{"compound": "trigonal WMo3S3Se5", "space_group": "P3m1, #156", "system": "point defect N_S (site 3 of 3), 11.1% N", "method": "GFN1-xTB (tight binding)", "calculated widest band gap in the vicinity of the Fermi level [eV]": 0.324, "calculated energy gap between occupied and unoccupied states [eV]": 0.000}
{"compound": "monoclinic Ge3Si3N8", "space_group": "Pm, #6", "system": "point defect Sb_Ge (site 2 of 3), 1 in 6", "method": "revPBE", "calculated widest band gap in the vicinity of the Fermi level [eV]": 2.026, "calculated energy gap between occupied and unoccupied states [eV]": 0.000}
{"compound": "monoclinic KNa4Cl5", "space_group": "C2/m, #12", "system": "point defect O_i^{0}, 30-atom cell", "method": "DFT (PBE)", "remark": "doubtful: it relaxed to a cell whose proportions differ from the given one's by over 8%", "calculated widest band gap in the vicinity of the Fermi level [eV]": 3.361, "calculated energy gap between occupied and unoccupied states [eV]": 3.361}
{"compound": "trigonal GaAl5P3As3", "space_group": "P3m1, #156", "system": "point defect S_P (site 1 of 3), 1 in 9", "method": "B3LYP", "calculated widest band gap in the vicinity of the Fermi level [eV]": 1.746, "calculated energy gap between occupied and unoccupied states [eV]": 0.000}
{"compound": "orthorhombic WO3 (tungsten trioxide)", "space_group": "Pmmn, #59", "system": "point defect Ta_W, under -1% of biaxial strain in the (100) plane, 1 in 8", "method": "HSE03", "remark": "doubtful: the moment doesn't fit the electron count, so bands are partly filled on this k-mesh", "calculated widest band gap in the vicinity of the Fermi level [eV]": 1.718, "calculated energy gap between occupied and unoccupied states [eV]": 0.000, "M_tot per cell [μ_B]": 0.500, "maximum site-projected spin moment [μ_B]": 0.085, "experiment": "undoped WO3 (monoclinic I (γ-WO3), P21/c): band gap 2.79 eV (powder, sheet-like crystals, mainly {002} facets)"}
{"compound": "tetragonal Hf3ZrO8", "space_group": "P-42m, #111", "system": "point defect Zr_Hf^{0} (site 2 of 2), 24-atom cell", "method": "HSE06@PBE", "calculated widest band gap in the vicinity of the Fermi level [eV]": 6.317, "calculated energy gap between occupied and unoccupied states [eV]": 6.317}
{"compound": "AlBAs2", "space_group": "R3m", "system": "Zn substituting for B, 1 in 7", "method": "DFT (PBE)", "calculated widest band gap in the vicinity of the Fermi level [eV]": 0.702, "calculated energy gap between occupied and unoccupied states [eV]": 0.000}
{"compound": "monoclinic HfSn3O8", "space_group": "C2/m, #12", "method": "DFT (PBEsol)", "calculated widest band gap in the vicinity of the Fermi level [eV]": 2.168, "calculated energy gap between occupied and unoccupied states [eV]": 2.168}
{"compound": "trigonal GaAlSb2", "space_group": "P3m1, #156", "method": "DFT-LDA", "calculated widest band gap in the vicinity of the Fermi level [eV]": 0.301, "calculated energy gap between occupied and unoccupied states [eV]": 0.301}
{"compound": "trigonal Zn3S2Se", "space_group": "P3m1, #156", "method": "HSE06@PBE", "calculated widest band gap in the vicinity of the Fermi level [eV]": 2.684, "calculated energy gap between occupied and unoccupied states [eV]": 2.684}
{"compound": "Ga3AlAs4", "space_group": "P3m1", "method": "r2SCAN meta-GGA", "calculated widest band gap in the vicinity of the Fermi level [eV]": 1.081, "calculated energy gap between occupied and unoccupied states [eV]": 1.081, "experiment": "Ga0.75Al0.25As (alloy, F-43m): band gap 1.81 eV (film, 300 K, direct, reflectivity)"}
{"compound": "monoclinic GaAl2B2N5", "space_group": "Cm, #8", "system": "point defect Mg_Al (site 1 of 2), 25% Mg", "method": "HSE06 hybrid DFT", "remark": "doubtful: the moment doesn't fit the electron count, so bands are partly filled on this k-mesh", "calculated widest band gap in the vicinity of the Fermi level [eV]": 3.192, "calculated energy gap between occupied and unoccupied states [eV]": 0.000, "M_tot per cell [μ_B]": 0.666, "maximum site-projected spin moment [μ_B]": 0.214}
{"compound": "rhombohedral GeBi2Te4", "space_group": "R-3m, #166", "system": "point defect V_Bi^{0}, 28-atom cell", "method": "DFT-LDA", "calculated widest band gap in the vicinity of the Fermi level [eV]": 0.694, "calculated energy gap between occupied and unoccupied states [eV]": 0.000, "experiment": "undoped GeBi2Te4 (R-3m): band gap 0.2 eV"}
{"compound": "rhombohedral MgZn4S5", "space_group": "R3m, #160", "system": "point defect I_S (site 1 of 5), 5% I", "method": "DFT (PBE)", "calculated widest band gap in the vicinity of the Fermi level [eV]": 1.709, "calculated energy gap between occupied and unoccupied states [eV]": 0.000}
{"compound": "rhombohedral Li4AgCl5", "space_group": "R-3m, #166", "method": "HSE06 hybrid DFT", "calculated widest band gap in the vicinity of the Fermi level [eV]": 4.794, "calculated energy gap between occupied and unoccupied states [eV]": 4.794}
{"compound": "InAl6P5As2", "space_group": "Imm2", "method": "DFT (PBE)", "calculated widest band gap in the vicinity of the Fermi level [eV]": 1.208, "calculated energy gap between occupied and unoccupied states [eV]": 1.208}
{"compound": "LaCeCl6", "space_group": "P-6", "system": "neutral La interstitial, 24-atom cell", "method": "DFT (PBEsol)", "remark": "doubtful: the moment doesn't fit the electron count, so bands are partly filled on this k-mesh", "calculated widest band gap in the vicinity of the Fermi level [eV]": 3.909, "calculated energy gap between occupied and unoccupied states [eV]": 0.000}
{"compound": "tetragonal Pb2MoWO8", "space_group": "I-4, #82", "system": "point defect V_Pb^{0} (site 2 of 2), 24-atom cell", "method": "HSE06@PBE", "calculated widest band gap in the vicinity of the Fermi level [eV]": 2.080, "calculated energy gap between occupied and unoccupied states [eV]": 1.703}
{"compound": "tetragonal LuBi2O4Cl", "space_group": "P4/mmm, #123", "system": "point defect Ti_Bi, 25% Ti", "method": "r²SCANh", "remark": "doubtful", "calculated widest band gap in the vicinity of the Fermi level [eV]": 1.613}
{"compound": "Cd5SSe4", "space_group": "Cm", "system": "In substituting for Cd (site 2 of 5), 1 in 15", "method": "DFT (PBEsol)", "remark": "doubtful: the moment doesn't fit the electron count, so bands are partly filled on this k-mesh", "calculated widest band gap in the vicinity of the Fermi level [eV]": 0.359, "calculated energy gap between occupied and unoccupied states [eV]": 0.000}
{"compound": "tetragonal GeSi3", "space_group": "P-4m2, #115", "system": "point defect P_Si (next to 4 Si), 1 in 24", "method": "DFT (PBEsol)", "calculated widest band gap in the vicinity of the Fermi level [eV]": 0.274, "calculated energy gap between occupied and unoccupied states [eV]": 0.000}
{"compound": "MnSe", "space_group": "R-3m", "system": "neutral Se vacancy, 28-atom cell", "method": "DFT (PBE)", "calculated widest band gap in the vicinity of the Fermi level [eV]": 0.646, "calculated energy gap between occupied and unoccupied states [eV]": 0.646, "experiment": "undoped MnSe (NaCl type, Fm-3m): band gap 2.5 eV"}
{"compound": "Hg2SSe", "space_group": "P3m1", "system": "neutral S vacancy, 36-atom cell", "method": "HSE06 hybrid DFT", "calculated widest band gap in the vicinity of the Fermi level [eV]": 0.639, "calculated energy gap between occupied and unoccupied states [eV]": 0.639}
{"compound": "trigonal Cd2PI", "space_group": "P3m1, #156", "system": "point defect V_P^{0}, 36-atom cell", "method": "HSEsol", "calculated widest band gap in the vicinity of the Fermi level [eV]": 1.404, "calculated energy gap between occupied and unoccupied states [eV]": 0.000, "M_tot per cell [μ_B]": 0.999, "maximum site-projected spin moment [μ_B]": 0.041}